Computed values

| Formula | Symmetry | Case | Method | Remark | Workfunction [eV] | measured |
|---|---|---|---|---|---|---|
| As3 Sn4 | #166 | (10-11) surface plane, 10.6 Å film | PBEsol | - | 4.50 | - |
| WPt | P4/mmm | (101) surface, 11.4 Å film | optB88-vdW | - | 5.47 | - |
| Ca1 Ge2 Pd2 | #139 | (100) surface plane, 4.4 Å film | PBE | - | 4.01 | - |
| YHg | Pm-3m | (110) surface, 15.6 Å film | PBEsol | - | 3.62 | - |
| Mo1 Nb2 W1 | #65 | (010) surface plane, 4.5 Å film | LDA | - | 4.79 | - |
| CuAl2-type CrSb₂ | #140 | (101) surface plane, 10.8 Å film | LDA | - | 4.58 | - |
| K1 Ni2 Se2 | #139 | (101) surface plane, 7.4 Å film | LDA | - | 3.84 | - |
| α-Sr₂VO₄ | - | (001) surface plane, 12.6 Å film | PBEsol | - | 1.84 | - |
| S4 Se1 Te3 Zr4 | - | atomically thin sheet | PBEsol | doubtful | 5.07 | - |
| Sb1 Sc1 Se2 Te1 | #160 | atomically thin sheet, 3 layers | PBE+D3(BJ) | doubtful | 3.76 | - |
| S2 Se2 Sn1 Ti1 | #6 | atomically thin sheet, 1 layer | LDA | doubtful | 6.07 | - |
| YS | - | (001) film, about 11 Å thick | HSE06 | doubtful: this k-mesh is coarse for a metal | 2.09 | - |
| MgAg2Cd | Fm-3m | (110) surface, 9.3 Å film | LDA | - | 4.27 | - |
| S1 Ta1 Te1 | #160 | atomically thin sheet, 3 layers | PBE+D3(BJ) | doubtful | 4.15 | - |
| MoSe2 | P21/m | sheet, 4 layers | r2SCAN+D3(BJ) | - | 5.35 | MoSe2 (hexagonal monolayer, P63/mmc): work function = 4.27 eV (monolayer, 300 K, UPS secondary electron onset) |
| Co1 Fe1 | #65 | (010) surface plane, 12.0 Å film | PBEsol | - | 5.05 | - |
| As1 Cr1 P1 | #12 | (100) surface plane, 10.9 Å film | PBEsol | doubtful | 4.64 | - |
| Ni1 Sb2 Sn1 | #160 | (11-20) surface plane, 6.3 Å film | LDA | - | 4.69 | - |
| TaSe2 | - | P substituting for Se in a sheet, 1 in 24 | r²SCAN | - | 5.56 | - |
| O4 Ti1 V1 | #7 | (010) surface plane, 13.7 Å film | PBE | - | 5.33 | - |
| Ag2 Al2 Cu1 | #71 | (001) surface plane, 20.4 Å film | AM05 | - | 3.93 | - |
| Al2 As1 In1 Lu2 | #38 | (010) surface plane, 8.4 Å film | PBE | - | 3.85 | - |
| ZrB12 | Fm-3m | (001) surface, 3.7 Å film | PBEsol | - | 5.97 | - |
| Bi1 Cu1 | #194 | (11-20) surface plane, 6.5 Å film | PBE+D3 | - | 4.35 | - |